{"compound": "YBi3O6", "space_group": "R-3", "method": "r2SCAN meta-GGA", "volume [Å³/atom]": 17.3}
{"compound": "Hf3 N2 O3", "space_group": "Cmcm", "method": "HSE06 hybrid DFT", "volume [Å³/atom]": 14.0}
{"compound": "ScAl3N4", "space_group": "Cm", "method": "r2SCAN meta-GGA", "volume [Å³/atom]": 11.3}
{"compound": "Cl5 K1", "space_group": "Cm", "method": "rev-vdW-DF2", "volume [Å³/atom]": 29.9}
{"compound": "ordered K1.5Na0.5FeO4", "space_group": "P-3m1", "method": "r2SCAN meta-GGA", "volume [Å³/atom]": 15.4}
{"compound": "Ga3 Ir1 Tm2", "space_group": "P63/mmc", "method": "r2SCAN meta-GGA", "volume [Å³/atom]": 19.0}
{"compound": "Al1 Cd1 S1 Sb1", "space_group": "R3m", "method": "r2SCAN+rVV10", "volume [Å³/atom]": 27.0}
{"compound": "NdTiGe", "space_group": "P4/nmm", "experimental value": "volume = 22.06 Å³/atom (diffraction)", "method": "r2SCAN meta-GGA", "volume [Å³/atom]": 22.7}
{"compound": "Fe2 O5 Sr3", "space_group": "Immm", "method": "r2SCAN+U", "volume [Å³/atom]": 14.6}
{"compound": "Ba2O(SO4)", "space_group": "Ibam", "method": "r2SCAN meta-GGA", "volume [Å³/atom]": 20.1}
{"compound": "Al2 Ni1 Rh1", "space_group": "Fm-3m", "method": "r2SCAN meta-GGA", "volume [Å³/atom]": 12.6}
{"compound": "C1 Sb1 Ti3", "space_group": "Imma", "method": "r2SCAN meta-GGA", "volume [Å³/atom]": 15.1}
{"compound": "Ca2 O3 V1", "space_group": "P-3m1", "method": "r2SCAN+U", "volume [Å³/atom]": 12.3}
{"compound": "2H-BaCoO3", "space_group": "P63/mmc", "experimental value": "BaCoO3 (P-6m2): volume = 13.11 Å³/atom (diffraction)", "method": "r2SCAN meta-GGA", "volume [Å³/atom]": 13.0}
{"compound": "RbTmW2O8 (rubidium thulium double tungstate)", "space_group": "C2/c", "method": "HSE06 hybrid DFT", "volume [Å³/atom]": 13.2}
{"compound": "LaIn3S6", "space_group": "P21/m", "method": "r2SCAN+rVV10", "volume [Å³/atom]": 22.3}
{"compound": "Ba2 Cs1 F11 Ga2", "space_group": "I4/mmm", "method": "r2SCAN meta-GGA", "volume [Å³/atom]": 17.1}
{"compound": "Ga3 Mg1 Ti5", "space_group": "P63/mcm", "method": "r2SCAN meta-GGA", "volume [Å³/atom]": 16.2}
{"compound": "Ta3Nb2B6", "space_group": "Cmmm", "method": "r2SCAN meta-GGA", "volume [Å³/atom]": 10.7}
{"compound": "Mg2 P2 Sr1", "space_group": "P-3m1", "method": "r2SCAN+rVV10", "volume [Å³/atom]": 23.0}
{"compound": "Na2H2P2O7·6H2O", "space_group": "C2/c", "method": "HSE06+D3", "volume [Å³/atom]": 9.1}
{"compound": "Cu3VTe3Se", "space_group": "R3m", "method": "r2SCAN meta-GGA", "volume [Å³/atom]": 24.8}
{"compound": "ErCoB", "space_group": "Pnma", "method": "r2SCAN meta-GGA", "volume [Å³/atom]": 14.1}
{"compound": "MnVOF5·4H2O", "space_group": "P21", "method": "r2SCAN+U+rVV10", "volume [Å³/atom]": 9.1}